PBE predicts that NiRhCuAl(110) (Pmm2) (8.6 Å thick film) has a work function of 4.86 eV.

PBEsol gives Ge_Al (6-fold site) in GaAlO3 (Cm) (on 1 of 6 sublattice sites) a substitution energy of 5.33 eV.

PBEsol gives Sn4GeSeTe4(11-20) (R3m) (8.7 Å thick film) an ionization energy of 4.54 eV.

HSE06@PBE predicts that BaSiN2(001) (Cmce) (3.8 Å thick film) has an ionization energy of 3.66 eV.

PBE predicts that Ge substituting for Si (next to 4 Pd and 2 Pt) in PtPdSi2 (P4mm) (1 in 16) has a substitution energy of 0.36 eV.

HSE06 gives ordered Ga1.5Al0.5S3(010) (Cm) (7.3 Å thick film) (remark: doubtful: the cells may differ in a second way, such as a distortion that only some of them made, so their differences needn't come from the stated change) an electron affinity of 3.64 eV.

r2SCAN gives N substituting for O (next to 3 Mg and 1 Zn) in MgZn2O3 (P3m1) (1 in 12) a net spin moment of the cell of 1 μB and a largest spin moment on one atom of 0.508 μB.

PBE gives Sn_i[0] in ordered Sn0.25Ge0.75 (P63mc) (32-site supercell) a density of states within about 0.4 eV of the Fermi level of 0.223 states/eV per atom.

rigid-ion Morse (force field) predicts that ScAlO3(100) (C2/m) (18.5 Å thick film) has a surface energy of 1.01 J/m2.

r2SCANh gives the (110) surface of Mg3ZnO4 (P4/mmm) (10.6 Å film) a computed band gap of 3.92 eV.

PBE predicts that Hg_In in InGa3Al2N6 (P-4m2) (on 1 of 4 sublattice sites) (remark: doubtful) has a net spin moment of the cell of 0.333 μB and a largest spin moment on one atom of 0.061 μB.

PBE gives Al2InN3(10-10) (P-3m1) (7.9 Å thick film) a surface energy of 2.68 J/m2.

revPBE gives the (010) surface of TiPdSi2 (Pmc21) (9.5 Å film) a work function of 4.58 eV.

PBEsol gives ordered GeS0.75Se1.25(100) (C2) (15.3 Å thick film) an ionization energy of 5.67 eV.

r2SCAN gives CaCdC2O6 (P21/c) a formation energy of -1.97 eV/atom.

PBE+D3(BJ) predicts that Ga2AlN3 (P63mc) has a computed widest gap near the Fermi level of 2.321 eV and a computed gap between filled and empty levels of 2.321 eV. In the lab, Ga2AlN3 (alloy, P63mc) shows a band gap of 4.09 eV (film, photoluminescence peak).

PBEsol predicts that Zn substituting for Tl in tetragonal TlInSe2 (I4/mcm) (12.5% Zn) has a lattice constant a of 8.008 Å, a lattice constant c of 6.830 Å, a mean distance from the doped site to its 10 nearest neighbours of 3.360 Å and a change in volume per atom of 0.708 %.

PBEsol gives ordered Mg0.2Hg0.8S(100) (I-4m2) (4.1 Å thick film) a surface energy of 0.25 J/m2.

PET-OMAD-S (machine-learned potential) predicts that SrAl2Si2 (P-3m1) has a volume of 22.1 Å³/atom.

PBE+D3(BJ) gives Vac_Ba[0] in BaTe2 (I4/mcm) (supercell of 24 atoms, under barium-rich conditions) (remark: doubtful: it includes the strain energy of another functional's geometry) a formation energy of 4.82 eV.

PBEsol gives NaLiTaNbO6 (C2) a volume of 12.9 Å³/atom.

PBE predicts that the (100) surface of AuGa (Pnma) (9.3 Å film) has a mean distance to the nearest neighbour of 2.627 Å, a distance between the film's outermost nuclei of 8.156 Å and a shortest distance between two atoms of 2.604 Å.

PET-OMat-S (machine-learned potential) gives tetragonal TlInTe2 (I4/mcm) a formation energy of -0.39 eV/atom.

PBE predicts that W_Hf in HfTiGe2Si2 (F222) (with 25% tungsten) has a lattice constant a of 5.012 Å, a lattice constant b of 8.593 Å, a lattice constant c of 8.812 Å, a mean distance from the doped site to its 10 nearest neighbours of 2.748 Å and a change in volume per atom of -2.420 %.